DFT results

- orthorhombic NaO₄Cl, Va_O⁰ (site 2 of 2), 36-atom cell, from the pure elements: PBE (remark: doubtful: it includes the strain energy of another functional's geometry) formation energy -0.12 eV
- TaGa₃, (100) film, about 10 Å thick: PBEsol theoretical bandgap 0.00 eV
- FeNiI₄, sheet: revPBE (remark: doubtful: the moment doesn't fit the electron count, so bands are partly filled on this k-mesh) maximum spin magnetic moment on a single atom 3.434 μ_B
- trigonal SnMoS₂Se₂ in P3m1, trigonal: r²SCAN+rVV10 near-Fermi-level density of states (DOS, window half-width ≈ 0.4 eV) 0.170 states/eV per atom
- orthorhombic Cu₂SO₄ in Fddd, orthorhombic, sheet, 1 layer: r²SCAN+D4 direction-averaged hole mass m_h (harmonic mean) 2.139 mₑ
- monoclinic TiPdNi₂Si₄ in Pm, monoclinic, Al_Si (site 3 of 4), 6.25% Al: PBEsol near-Fermi-level density of states (DOS, window half-width ≈ 0.4 eV) 0.571 states/eV per atom
- monoclinic AsPS₃ in P2₁/c, monoclinic: PBE+D3(BJ) mean atomic volume 21.7 Å3/atom
- trigonal CaCd₂As₂ in P-3m1, trigonal: PBE a 4.454 Å, length of lattice vector c 7.228 Å, calculated density 5.545 g/cm^3, mean nearest-neighbor separation 2.809 Å, closest atom–atom distance 2.741 Å [lab value: a = 4.391, c = 7.184 Å (diffraction), density 5.74 g/cm³ (CaAl2Si2 type, X-ray density, X-ray diffraction)]
- rhombohedral Hf₂NbTi₂C₅ in R3m, rhombohedral, B_C (site 2 of 5), 20% B: PBE a 3.186 Å, length of lattice vector c 39.59 Å, average of the 6 shortest interatomic distances from the doping site 2.336 Å, per-atom volume change ΔV/V_0 2.226 %
- hexagonal BiCu in P6₃/mmc, hexagonal, Bi_Cu⁰, 32-atom cell, Bi-rich: r²SCAN formation energy 1.76 eV
- B33 ZrNi in Cmcm, (010) surface, 19.7 Å film: EAM (force field) surface energy 2.03 J/m^2
- trigonal In₅GaP₅Sb in P3m1, trigonal, Sn_Ga, 1 in 4: vdW-DF (remark: doubtful) net μ_spin per cell 0.426 μ_B, maximum spin magnetic moment on a single atom 0.090 μ_B
- α′-Ag₃In: PBEsol mean atomic volume 17.7 Å3/atom [lab value: volume 17.79 Å³/atom (diffraction)]
- orthorhombic Co₂C, N_C, under +3.6% of biaxial strain in the (001) plane, 25% N: PBEsol (remark: doubtful) near-Fermi-level density of states (DOS, window half-width ≈ 0.4 eV) 0.981 states/eV per atom
- trigonal Al₆PAs₄Sb in P3m1, trigonal, P_Sb⁰, 48-atom cell: HSE06@PBE theoretical largest spacing between adjacent energy levels near the Fermi level 1.421 eV, theoretical E_LUMO − E_HOMO 1.421 eV
- Li3Mo2AlO6 in C2/m: PET-OMat-S (machine-learned potential) lowest Γ-point phonon frequency excluding acoustic modes (imaginary reported as negative) 140.8 cm^-1
- wurtzite GaN, Oᵢ⁰, 36-atom cell, Ga-rich: SevenNet-l3i5+D3(BJ) (machine-learned potential) formation energy 1.70 eV
- YAuSn, (10-10) film, about 8 Å thick, with Al for the outermost Sn: PBE mean nearest-neighbor separation 2.756 Å, out-of-plane distance between the outermost atoms 7.172 Å, distance from a substituted site to the nearest host atom in the film 2.485 Å
- triclinic TiSnSe₄O₁₂ in P-1, triclinic: PBEsol average bond length from Ti to its 6 closest atoms 1.947 Å
- Heusler ScCu₂In, (110)-oriented surface, 6.7 Å film: MACE-MPA-0 (machine-learned potential) surface energy 1.16 J/m^2
- orthorhombic WMoS₂Te₂ in Pmn2₁, orthorhombic, Te_W⁰, 24-atom cell: PBE+D3(BJ) mean radial shift ⟨Δr⟩ of the defect's first neighbours (negative if inward) 0.189 Å, largest host-atom relaxation distance 0.594 Å
- rhombohedral Mg₃Zn₃Se₅O in R3, rhombohedral, Va_Se⁰ (site 2 of 3), 24-atom cell: PBE+D3 (remark: doubtful) theoretical largest spacing between adjacent energy levels near the Fermi level 1.839 eV
- Mg3Au in P63/mmc, Cu substituting for Au, 1 in 8: PBEsol near-Fermi-level density of states (DOS, window half-width ≈ 0.4 eV) 0.308 states/eV per atom
- rock salt PbS: PBEsol mean atomic volume 25.7 Å3/atom [lab value: volume 26.06 Å³/atom (250 K, diffraction)]